First-principles data

compound & symmetry & case & measured & functional & remark & volume [Å³/atom] \\
\hline
tetragonal ordered Sn0.5Ge0.5O & P4/nmm, tetragonal & +1.5% biaxial strain in the (001) plane & - & rVV10 & - & 17.1 \\
trigonal EuCdZnP2 & P3m1, trigonal & -3% biaxial strain in the (11-20) plane & - & PBEsol & - & 19.8 \\
wurtzite Si0.5Ge0.5 & P6_3mc, hexagonal & - & - & LDA & - & 20.6 \\
trigonal BaCa2F6 & P-3m1, trigonal & +1.6% biaxial strain in the (0001) plane & - & PET-OMAD-S+D3(BJ) (machine-learned potential) & - & 15.2 \\
rhombohedral ordered Sc0.5Ga0.5N & R-3m, rhombohedral & -0.5% biaxial strain in the (0001) plane & - & PBEsol & - & 10.2 \\
cubic KTO & - & at 4 GPa & KTaO3 (Pm-3m) at ambient pressure: volume 12.69 Å³/atom (298 K, diffraction) & PBE & - & 12.8 \\
rhombohedral CrZrCN & R3m, rhombohedral & - & - & SevenNet-0 (machine-learned potential) & not the ground state & 10.7 \\
rhombohedral AlB4N5 & R3m, rhombohedral & - & - & SevenNet-0 (machine-learned potential) & - & 6.8 \\
Sc3Al2N5 & R-3m & - & - & PET-OMat-S (machine-learned potential) & - & 10.3 \\
Pt & Fm-3m & - & volume 15.09 Å³/atom (diffraction) & AM05 & - & 14.9 \\
tetragonal La3TiAl2O9 & P4/mmm, tetragonal & - & - & SevenNet-l3i5 (machine-learned potential) & - & 11.6 \\
La2PtSi6 & Amm2 & - & - & PBEsol & - & 20.0 \\
GaAl2As3 & P3m1 & +1% biaxial strain in the (11-20) plane & - & r²SCAN & - & 23.2 \\
Ba2SnTiO6 & P4/mmm & - & - & r²SCAN & - & 13.4 \\
PbSn4Se5 & I4/mmm & - & - & PBEsol & - & 26.7 \\
Ga5AlP6 & P3m1 & - & - & GFN1-xTB (tight binding) & - & 22.3 \\